DFT results

At the r2SCAN+rVV10 level, Ca2Sc2O5 (R-3m) shows a formation energy of -3.51 eV per atom.
At the r2SCAN+rVV10 level, ZnGa3As3Te (R3m) shows a volume of 23.9 Å³ per atom.
According to DFT-r2SCAN, SrSc8As4Se6 (P2/m) has a surface energy of the lowest termination of the easiest face of 0.59 J/m² and a work function of the lowest termination of the easiest face of 1.13 eV.
According to a fit to the RPA's screening (on r2SCAN's bands), SrO3 (strontium oxide) (Aea2) has an inverse range of the screening of 1.43 Å⁻¹.
According to r2SCAN+U, MnP2O7 (Cmcm) has a density of 3.15 g/cm³ and an energy above competing phases of 16 meV/atom.
According to DFT-r2SCAN, BaAgCuSe2 (barium silver copper selenide) (Pnma) has a volume of 23.8 Å³ per atom.
At the DFT-HSE06 level, LuCuI4 (lutetium copper iodide) (P-3) shows a volume of 41.4 Å³ per atom.
According to DFT-r2SCAN, Zn2ScTi2TaO10 (Pbcm) has a formation energy of -2.93 eV per atom.
In the lab, Fe2B (I4/mcm) shows a formation enthalpy of -66.89 kJ/mol (powder, 298 K). According to revTPSS, tetragonal iron hemiboride (I4/mcm) has a formation energy of -0.36 eV per atom.
According to DFT-HSE06, Nd8O9Se3 (C2/m) (remark: 4f levels left out) has a calculated band gap of 3.28 eV.
At the DFT-r2SCAN level, RbAlTaO3F3 (Ima2) shows a volume of 14.4 Å³ per atom.
At the DFT-r2SCAN level, a (0 2 1) slab of V3Mo2Re4N8 (vanadium molybdenum rhenium nitride) (Pmn2_1) shows a surface energy of 2.64 J/m².
According to DFT-r2SCAN, Ta3Ir12Ge2 (Cm) has a formation energy of -0.54 eV per atom.
According to r2SCAN+D4, RaBON (R-3c) has a formation energy of -1.99 eV per atom.
At the DFT-r2SCAN level, the (100) surface of Tl2GeO3 (C2/c) shows a surface energy of 0.22 J/m².
At the r2SCAN+rVV10 level, Zn3BeTe4 (zinc beryllium telluride) (Pmn2_1) shows a density of 5.59 g/cm³, an energy above competing phases of 10 meV/atom and a cohesive energy of 2.87 eV/atom.
At the DFT-r2SCAN level, Mo5Pd3 intermetallic (C2/m) (spin polarisation off) shows a volume of 15.4 Å³ per atom.
According to DFT-r2SCAN, Ba25PbF54 (barium lead fluoride) (Imm2) has a density of 4.86 g/cm³, an energy above competing phases of 31 meV/atom and a cohesive energy of 5.30 eV/atom.
According to DFT-r2SCAN, La4Rh3Pt9 intermetallic (Pm-3m) has a volume of 18.4 Å³ per atom.
According to r2SCAN+rVV10, the (101) surface of TlIn3P4 (I-42m) has a surface energy of 0.88 J/m².
According to DFT-r2SCAN, a (0 2 1) slab of NaPd2Pt6Si6 (sodium palladium platinum silicide) (Cmm2) has a surface energy of 1.14 J/m².
According to DFT-HSE06, BeSiN2 (Pbam) has a calculated band gap of 6.39 eV.
At the DFT-r2SCAN level, Ba2MgAl5Si2 (barium magnesium aluminum silicide) (P-4m2) shows a shear modulus of 39 GPa and a Young's modulus of 95 GPa.
At the r2SCAN+U+rVV10 level, V2(BF4)F6 (P1) shows a shear modulus of 8 GPa and a Young's modulus of 21 GPa.